First-principles data

rev-vdW-DF2//r2SCAN+rVV10 run on β-Si3N4(0001) terminated with 6.0 NH2 and 6.0 NH groups per nm², reaction N-H* + Zr(NEtMe)4 → N-Zr(NEtMe)3* + HNEtMe (first ligand exchange), surface supercell of 1.50 nm² (remark: not checked against measurements) finished: pre-reaction adsorption energy, negative when bound = -0.67 eV, reaction energy from separated reactants to separated products = -0.44 eV, reaction energy at the most stable site found, from separated reactants to separated products = -0.49 eV, E(adsorbed products) − E(separated reactants), before desorption = -0.24 eV
binary-encounter-Bethe (BEB) theory on Hartree-Fock orbitals with an ωB97M-V threshold run on gaseous SeOF2, name: difluorooxoselenium (remark: not checked against measurements) finished: total electron-impact ionization cross section at 15 eV = 0.182 Å², total electron-impact ionization cross section at 20 eV = 0.871 Å², total electron-impact ionization cross section at 30 eV = 2.71 Å², total electron-impact ionization cross section at 50 eV = 4.76 Å², total electron-impact ionization cross section at 70 eV = 5.61 Å², total electron-impact ionization cross section at 100 eV = 5.96 Å²
RPBE run on adsorbed iridium cluster of 5 atoms on the clean Ti-terminated TiN(111) surface, lowest-energy isomer identified, without surface reaction (remark: the same calculation in r2SCAN+rVV10 missed its lab check; a larger cell may hold a lower, longer shape; the slab's magnetism may be an artefact) finished: −E_form per atom of the adsorbed cluster, relative to isolated adatoms (positive = stable) = 0.01 eV, E_form per atom (vs. bulk metal) = -0.71 eV, per-atom atomisation energy of the adsorbed cluster into gas-phase atoms, leaving the clean slab = 7.24 eV, ΔE of fission into supported clusters of size 3 and 2 = 0.21 eV
HSE06 on r2SCAN geometries run on amorphous InGaZnO4 of low density (5.24 g/cm³), O atom (bonded to 2 Ga and 1 Zn; 2.59 Å from the defect) at an O vacancy holding one H (charge -1; as H on metal; the missing O was bonded to 2 Ga and 1 Zn; nearest metals Ga at 1.7 Å, Ga at 1.8 Å, Zn at 3.1 Å, Zn at 3.3 Å and In at 3.4 Å) (remark: such values missed their lab check; a learned potential made the glass; metals trap two of the electrons, and in HSE06 such forms are almost never as stable as charge +1) finished: ¹⁷O C_Q = 4.97 MHz
RPBE run on Re3B in Cmcm (remark: the lattice has imaginary phonons at 295 K in one or more functionals) finished: cell parameter a = 2.9165 Å, b-axis lattice constant = 9.430 Å, length of lattice vector c = 7.3648 Å; vs expt.: a = 2.89, b = 9.313, c = 7.258 Å (diffraction, on the paper's own axes)
r2SCAN-D4//rev-vdW-DF2 run on solid Rh(C8H12)(C9H7) (C8H12 has SMILES CC1=C(C)C(C)=C1C, C9H7 has SMILES c1cc[c-]2cccc2c1), molecular crystal, space group P21, 2 formula units per primitive cell, hypothetical packing copied from the Co analogue (remark: the same calculation in rev-vdW-DF2 missed its lab check on differences between like compounds; melting and decomposition are ignored; this method overstates metal-organics' vapor pressures, on average over tenfold) finished: base-10 logarithm of the vapor pressure in Pa at 25 °C = 0.8, base-10 logarithm of the vapor pressure in Pa at 75 °C = 3.0, base-10 logarithm of the vapor pressure in Pa at 125 °C = 4.7, temperature for a sublimation pressure of 1 Torr = 326 K
LDA on rescaled PBEsol geometries run on Mo in Im-3m, crystal surface cut parallel to the (7 7 -2) plane, unreconstructed (110) vicinal (remark: not checked against measurements) finished: E_vac − EF = 4.58 eV
DFT-PBEsol run on the fcc Cu(111) / fcc Rh(111) junction, the lowest in energy of 3 small samples, listed from the bottom up, matched at 13:12 surface cells, strained by up to 1.1%, each crystal's close-packed rows turned from the last one's by 16°, with about 25% of the atoms exchanged at random between the two interfacial planes (remark: the same calculation in r2SCAN missed its lab check; the mixing is imposed, and needn't be stable) finished: Wad (Rh on Cu, demixing energy included) = 3.30 J m-2
r2SCAN + transition-state theory with a kT/h prefactor run on near-interface regular oxygen atom, a-HfO2 on a-InGaZn4O7, 4.0 Å into the amorphous InGaZn4O7 from interface 1, total charge +1, reaction: O-H → H on another O, sought towards the channel's middle (remark: one path at one site in one model; not checked against measurements) finished: common logarithm of the forward rate coefficient in s⁻¹, with zero-point correction, at 125 °C = 4.1, common logarithm of the forward rate coefficient in s⁻¹, with zero-point correction, at 400 °C = 7.9, log10(k_reverse [s⁻¹]) at 125 °C, incl. ZPE = 0.0, log10(k_reverse [s⁻¹]) at 400 °C, incl. ZPE = 5.5
HSE06 + Boltzmann transport with a constant mean free path run on ZrNi4P2 (zirconium nickel phosphide) in P42/mnm, r2SCAN lattice parameters and atomic positions (remark: the same calculation in r2SCAN missed its lab check) finished: 295 K Hall concentration (unsigned, from the mean Hall coefficient) = 4.56 ×10²² cm⁻³, Hall mobility at 295 K divided by the mean free path in nm = 1.17 cm²/Vs
PBEsol + non-self-consistent spin-orbit coupling on rescaled r2SCAN geometries run on RuSi (ruthenium silicide) in Pm-3m, freestanding 0.44 nm (100) film, 3 atomic planes, top and bottom surfaces terminated by silicon finished: density of states at the Fermi level = 0.406 states/(eV atom)
DFT (r2SCAN) run on HfO2:La,F (antipolar Pbca, La = 3.12% of cations, F = 1.56% of anions), unstressed, disorder represented by a single Hf31LaO63F quasirandom cell (remark: not checked against measurements) finished: shortest pseudocubic lattice parameter = 5.032 Å, middle pseudocubic lattice parameter = 5.087 Å, largest of the three pseudocubic cell lengths = 5.244 Å
transition-state theory on rev-vdW-DF2//r2SCAN+rVV10 run on amorphous HfO2 with 6.7 OH per nm², reaction O-H* + Hf(NEtMe)4 → O-Hf(NEtMe)3* + HNEtMe (Hf(NEtMe)4 = tetrakis(ethylmethylamido)hafnium) at a full inhibitor layer of acetylacetone (enol) (bound by Hacac + OH* → C5H7O2* + H2O; 3.3 per nm²), 1.19 nm² cell, gas at 10 Pa (remark: not checked against measurements; a surface atom is drawn up, over an unknown barrier; an unconfirmed saddle; crowded by its periodic images; one patch of a glass that a learned potential made; with estimated vibrations) finished: activation energy for reaction out of the adsorbed state from the Arrhenius equation at 250 °C = 2.01 eV, log10 of the first-order rate constant for reaction of the adsorbed species, in s⁻¹, at 250 °C = -10.0
r2SCAN-D4//ωB97X-D3(BJ) (ωB97X-V for some structures) run on the gas-phase oxidative addition Ru(PhEt) + SiH4 → RuH(PhEt)(SiH3), PhEt: ethylbenzene (remark: the same calculation in ωB97M-V missed its lab check on transition metals' reaction enthalpies) finished: enthalpy change of the reaction at 298 K = -200.0 kJ mol⁻¹
DFT-PBEsol run on clean Si(001)-2×1, band of the Si-P stretch of PH2 bonded to Si (mixed with the motion of the slab's own bonds; one mode per cell) at the reacting site after the step PH3(g) → PH2* + H* (at the two atoms of one dimer (bare Si and bare Si)), 2.4 nm² cell (remark: not checked against measurements; the product may have lower forms) finished: IR band intensity per simulation cell (electric field along the surface normal) = 2.4 km/mol
RPBE//rev-vdW-DF2 run on *SiBrCl → *SiCl + *Br on TaSi2(10-12) (Si-terminated) (remark: not checked against measurements) finished: reaction energy E_rxn, non-interacting separate adsorbates = -0.63 eV